First-principles data

Task: estimate the DFT (r2SCAN) result for ZnIn4N4S (space group R3m, no. 160) (-1% biaxial strain in the (0001) plane).
Answer: length of lattice vector a 3.540 Å, c lattice constant 44.44 Å, ρ_calc 6.328 g/cm^3, mean nearest-neighbour (NN) spacing 2.128 Å, distance from nitrogen to the closest atom in its first coordination shell 1.942 Å and longest N–neighbour distance in the first coordination sphere 2.190 Å

Q: What does DFT (r2SCAN) give for TiOs2Ge (space group Fm-3m, no. 225)?
A: The length of lattice vector a is 6.084 Å, the ρ_calc is 14.77 g/cm^3 and the mean nearest-neighbour (NN) spacing is 2.635 Å.

Task: estimate the DFT (r2SCAN) result for Zr2Sn (space group P4/nmm, no. 129).
Answer: length of lattice vector a 4.139 Å, c lattice constant 8.055 Å, ρ_calc 7.247 g/cm^3, mean nearest-neighbour (NN) spacing 2.946 Å and avg. distance from Sn to its 9 NNs 3.012 Å

Q: What does DFT (PBEsol) give for magnesite (magnesium carbonate) (space group R-3c, no. 167) (-1.5% biaxial strain in the (0001) plane)?
A: The length of lattice vector a is 4.579 Å, the c lattice constant is 15.07 Å, the ρ_calc is 3.070 g/cm^3, the mean nearest-neighbour (NN) spacing is 1.448 Å, the distance from oxygen to the closest atom in its first coordination shell is 1.290 Å and the longest O–neighbour distance in the first coordination sphere is 1.290 Å.
In experiments on unstrained MgCO3 (G0_1 type, R-3c), a = 4.6, c = 14.91 Å. In experiments on unstrained MgCO3 (magnesite, R-3c), the density is 2.958 g/cm³.

Q: What does DFT (r2SCAN) give for TaNbCu3Al3 (space group P4mm, no. 99) (+1.5% biaxial strain in the (001) plane)?
A: The length of lattice vector a is 3.903 Å, the c lattice constant is 7.787 Å, the ρ_calc is 7.637 g/cm^3, the mean nearest-neighbour (NN) spacing is 2.642 Å, the distance from copper to the closest atom in its first coordination shell is 2.563 Å and the longest Cu–neighbour distance in the first coordination sphere is 2.902 Å.

Q: What does r²SCAN+rVV10 give for WSTe (space group Cm, no. 8)?
A: The length of lattice vector a is 5.800 Å, the cell parameter along the b axis is 3.348 Å, the c lattice constant is 13.58 Å, the ρ_calc is 8.744 g/cm^3, the mean nearest-neighbour (NN) spacing is 2.523 Å and the avg. distance from S to its 3 NNs is 2.431 Å.

Q: What does DFT (r2SCAN) give for La2Rh (space group R-3m, no. 166)?
A: The length of lattice vector a is 4.247 Å, the c lattice constant is 18.53 Å, the ρ_calc is 6.552 g/cm^3, the mean nearest-neighbour (NN) spacing is 2.874 Å, the distance from rhodium to the closest atom in its first coordination shell is 2.874 Å and the longest Rh–neighbour distance in the first coordination sphere is 2.874 Å.

Q: What does DFT (r2SCAN) give for BTaO4 (space group I41/amd)?
A: The length of lattice vector a is 6.223 Å, the c lattice constant is 5.482 Å, the ρ_calc is 8.002 g/cm^3 and the mean nearest-neighbour (NN) spacing is 1.564 Å.
In experiments on it, a = 6.213, c = 5.486 Å (diffraction) and the density is 7.86 g/cm³ (behierite).

Q: What does DFT (r2SCAN) give for stannite Cu2CdSiTe4 (space group I-42m, no. 121)?
A: The length of lattice vector a is 6.148 Å, the c lattice constant is 11.85 Å, the ρ_calc is 5.768 g/cm^3, the mean nearest-neighbour (NN) spacing is 2.595 Å, the distance from copper to the closest atom in its first coordination shell is 2.575 Å and the longest Cu–neighbour distance in the first coordination sphere is 2.575 Å.
Experiment gives it a = 6.101 Å (tetragonal) and a density of 5.8811 g/cm³ (tetragonal, calculated from X-ray cell).

Task: estimate the hybrid DFT (HSE06) result for RbFeSe2 (space group C2/c, no. 15) (+1.6% biaxial strain in the (010) plane).
Answer: length of lattice vector a 7.763 Å, cell parameter along the b axis 12.20 Å, c lattice constant 5.920 Å, ρ_calc 3.842 g/cm^3, mean nearest-neighbour (NN) spacing 2.708 Å and distance from iron to the closest atom in its first coordination shell 2.389 Å
In the lab, RbFeSe2 (C2/c) shows a = 7.476, b = 12.1, c = 5.666 Å (295 K, powder X-ray diffraction, on the paper's own axes).

Q: What does DFT (r2SCAN) give for cubic cadmium monosulfide (space group F-43m, no. 216) (+2% biaxial strain in the (111) plane)?
A: The length of lattice vector a is 5.927 Å, the ρ_calc is 4.613 g/cm^3, the mean nearest-neighbour (NN) spacing is 2.557 Å, the distance from sulfur to the closest atom in its first coordination shell is 2.557 Å, the longest S–neighbour distance in the first coordination sphere is 2.571 Å and the lattice strain Δd/d0 of the (111) planes is -1.817 %.
Experiment gives unstrained CdS (cubic, F-43m) a = 5.839 Å and a density of 4.82 g/cm³.

Task: estimate the DFT (r2SCAN) result for Al5As4Sb (space group I-4m2) (+1% uniaxial strain along [001]).
Answer: length of lattice vector a 4.076 Å, c lattice constant 29.14 Å, ρ_calc 3.818 g/cm^3, mean nearest-neighbour (NN) spacing 2.492 Å, distance from aluminum to the closest atom in its first coordination shell 2.476 Å and longest Al–neighbour distance in the first coordination sphere 2.621 Å

Task: estimate the DFT (PBEsol) result for GdTeSe2O (space group P4/nmm).
Answer: length of lattice vector a 4.019 Å, c lattice constant 13.53 Å, ρ_calc 6.974 g/cm^3, mean nearest-neighbour (NN) spacing 2.517 Å, distance from oxygen to the closest atom in its first coordination shell 2.296 Å and longest O–neighbour distance in the first coordination sphere 2.296 Å

Q: What does DFT (r2SCAN) give for TiSiC2 (space group P-4m2) (+1% uniaxial strain along [001])?
A: The length of lattice vector a is 3.172 Å, the c lattice constant is 9.351 Å, the ρ_calc is 3.529 g/cm^3, the mean nearest-neighbour (NN) spacing is 1.948 Å, the distance from carbon to the closest atom in its first coordination shell is 1.904 Å and the longest C–neighbour distance in the first coordination sphere is 2.043 Å.

Q: What does DFT (r2SCAN) give for KGeF3 (space group P21/m, no. 11)?
A: The length of lattice vector a is 4.607 Å, the cell parameter along the b axis is 5.559 Å, the ρ_calc is 3.045 g/cm^3, the mean nearest-neighbour (NN) spacing is 2.012 Å, the conventional-cell β is 96.96 deg and the avg. distance from K to its 8 NNs is 2.794 Å.

Task: estimate the DFT (r2SCAN) result for aluminium antimonide (AlSb) (+2% biaxial strain in the (111) plane).
Answer: length of lattice vector a 6.246 Å, ρ_calc 4.056 g/cm^3, mean nearest-neighbour (NN) spacing 2.681 Å, distance from antimony to the closest atom in its first coordination shell 2.681 Å, longest Sb–neighbour distance in the first coordination sphere 2.713 Å and lattice strain Δd/d0 of the (111) planes -0.990 %
When unstrained AlSb (F-43m) is measured, the density is 4218 kg/m³ (298 K). When unstrained AlSb (zincblende, F-43m) is measured, a = 6.136 Å (298 K).